Computed values

Within r2SCAN, β-magnesium molybdate (remark: without LO-TO splitting) is found to have a highest optical phonon frequency at Γ of 990 cm-1.
Within r2SCANh, chalcopyrite AgInS2 [I-42d] (remark: without LO-TO splitting) is found to have a highest optical phonon frequency at Γ of 333 cm-1.
Within r2SCANh, LaGaTe₂ [P2₁/m] (remark: without LO-TO splitting) is found to have a highest optical phonon frequency at Γ of 190 cm-1.
Within r2SCAN+U, SrV₃O₇ [Pmmn] (remark: without LO-TO splitting) is found to have a highest optical phonon frequency at Γ of 1018 cm-1.
praseodymium oxytelluride (Pr₂O₂Te) [I4/mmm] was studied in HSE06 (remark: without LO-TO splitting), where its highest optical phonon frequency at Γ equals 474 cm-1.
perovskite barium stannate was studied in r2SCAN (remark: without LO-TO splitting), where its highest optical phonon frequency at Γ equals 615 cm-1. Experiment gives BaSnO3 (Pm-3m) a highest zone-centre phonon of 723 cm⁻¹ (cubic perovskite, single crystal, LO3 mode, flux-grown, far-IR spectroscopy).
Ag₂BeSiSe₄ [I4̄] was studied in HSE06 (remark: without LO-TO splitting), where its highest optical phonon frequency at Γ equals 475 cm-1.
BaGeS₃ [P2₁/c] was studied in r2SCAN (remark: without LO-TO splitting), where its highest optical phonon frequency at Γ equals 448 cm-1.
Within r2SCAN+rVV10, LaBi3Te6 [R3m] (remark: without LO-TO splitting) is found to have a highest optical phonon frequency at Γ of 161 cm-1.
Mg₃MoO₆ [R3] was studied in r2SCAN (remark: without LO-TO splitting), where its highest optical phonon frequency at Γ equals 791 cm-1.
Within r2SCAN, zinc silicate (Zn₂SiO₄) [Pbca] (remark: without LO-TO splitting) is found to have a highest optical phonon frequency at Γ of 980 cm-1.
Sr2Ta2O7 [Cmcm] was studied in HSE06 (remark: without LO-TO splitting), where its highest optical phonon frequency at Γ equals 889 cm-1.
Within HSEsol, rubidium stannate (Rb₂SnO₃) [Cmcm] (remark: without LO-TO splitting) is found to have a highest optical phonon frequency at Γ of 708 cm-1.
Within HSE06, Dy₃GaO₆ [Cmc2₁] (remark: without LO-TO splitting) is found to have a highest optical phonon frequency at Γ of 684 cm-1.
ordered CaZr₀.₅Ti₀.₅SiO₅ [P1̄] was studied in PBE0 (remark: without LO-TO splitting), where its highest optical phonon frequency at Γ equals 996 cm-1.
Within r2SCAN, CdNpO4 [C2/m] (remark: without LO-TO splitting) is found to have a highest optical phonon frequency at Γ of 650 cm-1.
Mg₂Ta₂O₇ [C2/m] was studied in r2SCAN (remark: without LO-TO splitting), where its highest optical phonon frequency at Γ equals 958 cm-1.
CuZn₂AlTe₄ [I4̄2m] was studied in r2SCANh (remark: without LO-TO splitting), where its highest optical phonon frequency at Γ equals 309 cm-1.
ceria (CeO₂) was studied in r2SCAN (remark: without LO-TO splitting), where its highest optical phonon frequency at Γ equals 435 cm-1. Experimentally, it has a highest zone-centre phonon of 464 cm⁻¹ (cubic fluorite, ceramic, 300 K, Raman scattering).
Within r2SCANh, Na₂Nb₄O₁₁ [R3c] (remark: without LO-TO splitting) is found to have a highest optical phonon frequency at Γ of 900 cm-1.
SnO(SO₄) [Pnma] was studied in HSE06 (remark: without LO-TO splitting), where its highest optical phonon frequency at Γ equals 1245 cm-1.
Within r2SCAN, Cd₃Se₂S [Cc] (remark: without LO-TO splitting) is found to have a highest optical phonon frequency at Γ of 272 cm-1.
Within r2SCAN, RaGe₇N₁₀ [Pc] (remark: without LO-TO splitting) is found to have a highest optical phonon frequency at Γ of 986 cm-1.
Within r2SCANh, ordered Sr₀.₂Ca₀.₈O [C2/m] (remark: without LO-TO splitting) is found to have a highest optical phonon frequency at Γ of 484 cm-1.